PbSiGe10 in P1 | PET-OMat-S (machine-learned potential) | formation energy 0.2 eV/atom
InSb3Se3Te3, free-standing 2D crystal | PBE (remark: doubtful) | CBM depth below vacuum 4.8 eV
vacancy-ordered double perovskite cesium hexabromoplatinate in Fm-3m, (110) surface, 11.3 Å film | r2SCAN | VBM depth below vacuum 6.6 eV
Al2AsSb in R3m | LDA | unit-cell parameter a 4.148 Å | c-axis lattice parameter 20.37 Å | crystal density 4.114 g cm⁻³ | avg. NN distance rNN 2.496 Å | minimum distance between any two atoms 2.446 Å
Y2Al3SnSi in Cm, (010) surface, 10.3 Å film | r2SCAN (remark: doubtful: it includes the strain energy of another functional's geometry) | surface energy per unit area 1.1 J/m2
LuBiAl2O6 in R3 | r2SCAN | volume 11 Å³ per atom
BAlNP in Pmc21 | HSE06@PBE | calculated VBM–CBM gap 1.6 eV
CrNbC2 in P-6m2 | PBE | density of states within about 0.2 eV of the Fermi energy 0.581 states/eV per atom | Fermi-surface average of vF 3.003 10⁵ m/s
Mo4S3Se5 in P3m1, Nb(Mo) (site 2 of 4), 1 in 12 | MACE-MPA-0+D3(BJ) (machine-learned potential) | substitution energy -0.5 eV
β-PbO in Pbcm, sheet, 1 layer | HSE06@PBE | VBM depth below vacuum 5.7 eV
Fe12SnPbBi2 in P-6m2 | PET-OMat-S (machine-learned potential) | bulk modulus 82 GPa
SnGeS3 in P2_1/c, free-standing 2D crystal, 2 layers | HSE06 | VBM depth below vacuum 6.0 eV
Si6Ge5C in C2 | PBEsol | calculated VBM–CBM gap 0.0 eV
gallium selenide (GaSe) in C2/m | rev-vdW-DF2 | calculated Eg (direct) 1.188 eV [experimental value: GaSe (ε, P-6m2): smallest direct gap 2.13 eV (single crystal, 4.2 K, magneto-optical absorption)]
HfTiTe4 in P-3m1, Ta(Hf), 1 in 4 | PBE | density of states within about 0.4 eV of the Fermi energy 0.406 states/eV per atom
Ga4Te3S in P3m1, P substituting for S, 1 in 4 | WC (remark: doubtful: the moment doesn't fit the electron count, so bands are partly filled on this k-mesh) | total spin magnetic moment of the cell 0.535 μ_B | largest on-site spin moment 0.043 μ_B
B2 NiMn in Pm-3m, (110) surface, 8.1 Å film | revPBE | WF 4.3 eV
rhombohedral BiFeO3 in R3c, P substituting for O, 1 in 18 | r2SCAN | unit-cell parameter a 5.612 Å | c-axis lattice parameter 14.33 Å | average distance from the impurity site to its closest neighbour 2.253 Å | change in cell volume per atom 4.868 %
PbSiC2 in P3m1, Al(Si) (site 2 of 3), 1 in 9 | PBEsol (remark: doubtful) | total spin magnetic moment of the cell 0.250 μ_B | largest on-site spin moment 0.029 μ_B
rhodium (Rh), film, in (311) orientation,, about 11 Å thick, with Co for the outermost Rh | RPBE (remark: doubtful) | density of states within about 0.2 eV of the Fermi energy 1.501 states/eV per atom
zinc-blende SiGe in F-43m, (110) surface, 7.8 Å film, hydrogen-capped | PBE | calculated VBM–CBM gap 1.3 eV [experimental value: Si0.5Ge0.5 (alloy, amorphous): optical gap 1.43 eV (film, hydrogenated a-Si,Ge:H, about 50 at.% Ge, magnetron sputtered, Tauc plot)]
rock-salt zirconium nitride, (110) surface, 8.1 Å film | PBEsol | WF 3.0 eV [experimental value: ZrN (Fm-3m): work function 3.9 eV]
corundum-type gallium oxide, (0001) surface, 6.8 Å film | PBE+D3(BJ) (remark: doubtful: it includes the strain energy of another functional's geometry) | surface energy per unit area 1.4 J/m2
PdAu in R-3m, Ag(Au), under +0.8% of biaxial strain in the (0001) plane ({111} on the underlying cubic axes), 25% Ag | PBEsol | unit-cell parameter a 2.840 Å | c-axis lattice parameter 13.56 Å | doped-site bond distance d_avg, averaged over the 12 nearest neighbours 2.816 Å | change in cell volume per atom -0.433 %
willemite-II silicon nitride in I-43d | PBE+D3(BJ) (remark: doubtful: it includes the strain energy of another functional's geometry) | formation energy -1.1 eV/atom [experimental value: Si3N4 (P63): formation enthalpy -828 kJ/mol (powder, 298.15 K, fluorine combustion calorimetry)]
VMn in Pm-3m, (110) surface, 9.9 Å film | LDA (remark: doubtful) | surface energy per unit area 3.6 J/m2
stishovite (SiO2) in P42/mnm, (100) surface, 8.5 Å film | RPBE | VBM depth below vacuum 8.6 eV [experimental value: SiO2 (amorphous): ionisation energy 9.4 eV]
Ge5SiN8 in R-3m, B(Ge) (4-fold site), 1 in 10 | r2SCAN | substitution energy 2.2 eV
Ir3Rh in I4/mmm, (100) surface, 3.8 Å film | PBE | density of states within about 0.2 eV of the Fermi energy 2.037 states/eV per atom
HfZr2TiO8 in I-42m, Ti(i)^0, 24-atom cell | PBE | maximum host-atom displacement 0.226 Å
Ga2AlN3 in P3m1, (11-20) surface, 9.5 Å film | PBEsol | CBM depth below vacuum 3.9 eV
PbSn3O4 in Amm2 | PBE+D3(BJ) | volume 18 Å³ per atom